DFT results

HSE06+D3(BJ) run on orthorhombic CuSiO₃ (Pmma) (remark: not the ground state) finished: E_f = -2.0 eV atom⁻¹
LDA run on tetragonal BaPdGeSi₂ (I4mm) finished: E_f = -0.6 eV atom⁻¹
SCAN+rVV10 run on trigonal CaRhPtO₆ (P312) finished: E_f = -1.4 eV atom⁻¹
HSE06 run on orthorhombic WRu₃ (Pmmn) (remark: doubtful: it includes the strain energy of another functional's geometry) finished: E_f = -0.1 eV atom⁻¹
SCAN run on PtNiAgAl3 (P4mm) (remark: doubtful: it includes the strain energy of another functional's geometry) finished: E_f = -0.7 eV atom⁻¹
r2SCAN run on tetragonal LuRuZn₂ (I4/mmm) finished: E_f = -0.4 eV atom⁻¹
PBEsol run on half-Heusler YPdSb finished: E_f = -1.2 eV atom⁻¹
PBEsol run on monoclinic HgAl₂SnBr₄ (C2/m) finished: E_f = -0.5 eV atom⁻¹
r2SCAN run on orthorhombic ZnSiSbAs (I2₁2₁2₁) finished: E_f = -0.1 eV atom⁻¹
PBEsol run on Ag2Ga2TeSe3 (C2) finished: E_f = -0.4 eV atom⁻¹
HSE06 run on ZrReS2Te2 (P3m1) (remark: doubtful: it includes the strain energy of another functional's geometry) finished: E_f = -0.6 eV atom⁻¹
r2SCAN+rVV10 run on rhombohedral InSbGeS₄ (R3m) finished: E_f = -0.5 eV atom⁻¹
r2SCAN run on LaAu2ZnSi (I-4m2) finished: E_f = -0.6 eV atom⁻¹
r2SCAN-L run on Mg3CdO4 (Pmmm) finished: E_f = -2.4 eV atom⁻¹
r2SCAN run on rhombohedral Li₄CdN₂ (R3̄m) finished: E_f = -0.4 eV atom⁻¹
LDA run on trigonal ordered TaSnS₃.₅Se₀.₅ (P3m1) (remark: doubtful: it includes the strain energy of another functional's geometry) finished: E_f = -0.9 eV atom⁻¹
r2SCAN run on tetragonal Mg₄CuTl (I422) finished: E_f = 0.0 eV atom⁻¹
PBEsol run on Lu4Si3GeO14 (Pm) finished: E_f = -3.1 eV atom⁻¹
HSE06 run on PtAlSi (P4/nmm) (remark: doubtful: it includes the strain energy of another functional's geometry) finished: E_f = -0.8 eV atom⁻¹
TM run on tetragonal K₂NaTiOF₅ (I4mm) (remark: doubtful: the cell isn't fully relaxed) finished: E_f = -3.1 eV atom⁻¹
MACE-MPA-0 (machine-learned potential) run on trigonal NiAuSn₂ (P3̄m1) finished: E_f = -0.2 eV atom⁻¹
HSE06 run on hexagonal ordered W₀.₅Mo₀.₅Rh₃ (P6̄m2) (remark: doubtful: it includes the strain energy of another functional's geometry) finished: E_f = -0.3 eV atom⁻¹
r2SCAN+SOC run on tetragonal AgCu₂VSe₄ (P4̄2m) finished: E_f = -0.5 eV atom⁻¹
r2SCAN+D3(BJ)-ATM run on Li2Al2SSe3 (C2) (remark: doubtful: it includes the strain energy of another functional's geometry) finished: E_f = -1.3 eV atom⁻¹
PET-OMat-S (machine-learned potential) run on Sc5Co4Ni (P4/mmm) finished: E_f = -0.4 eV atom⁻¹
PBEsol run on trigonal Mo₄V₂C₃ (P31m) finished: E_f = -0.3 eV atom⁻¹
HSE06 run on Tl6WO12 (R-3) (remark: doubtful: it includes the strain energy of another functional's geometry) finished: E_f = -0.9 eV atom⁻¹
LDA run on trigonal In₂GaAsSb₂ (P3m1) finished: E_f = -0.1 eV atom⁻¹
LDA run on CdZn3GeO6 (R3m) (remark: doubtful: it includes the strain energy of another functional's geometry) finished: E_f = -1.5 eV atom⁻¹
PET-OMAD-S (machine-learned potential) run on tetragonal In₄PN₂Sb (P4̄m2) finished: E_f = 0.1 eV atom⁻¹
LDA run on tetragonal BaZnIn₃ (I4̄m2) finished: E_f = -0.4 eV atom⁻¹
r2SCAN run on RbCdCl3 (P63/mmc) finished: E_f = -1.7 eV atom⁻¹ [measured: RbCdCl3 (Pnma): formation enthalpy -856.3 kJ/mol (by solution calorimetry)]